DFT results

- bayerite (Al(OH)3): HSE calculated energy gap 7.59 eV
- Ba2ZnO3 in #62: HSE calculated energy gap 4.02 eV
- AuInSe2 in #121: HSE calculated energy gap 2.51 eV
- SrH2Cl4 in #70: HSE calculated energy gap 7.01 eV
- LiMgN in F-43m: HSE calculated energy gap 3.53 eV; vs measured: LiMgN (alloy, Fm-3m): band gap 3.3 eV
- Ag4CdGe2S7 in #9: HSE calculated energy gap 1.86 eV
- LiIn2AsS2 in #119: HSE calculated energy gap 1.58 eV
- Ba2Mg(BO3)2 in #166: HSE calculated energy gap 6.61 eV
- Ag6AuIn in #187: r²SCAN calculated energy gap 0.00 eV
- Zn2SnSiAs4 in #82: HSE calculated energy gap 1.37 eV
- Mg2Cd3TeS4 in #119: HSE calculated energy gap 1.73 eV
- MgSnN2 in #122: HSE calculated energy gap 2.18 eV; vs measured: MgSnN2 (alloy, Fm-3m): band gap 2.3 eV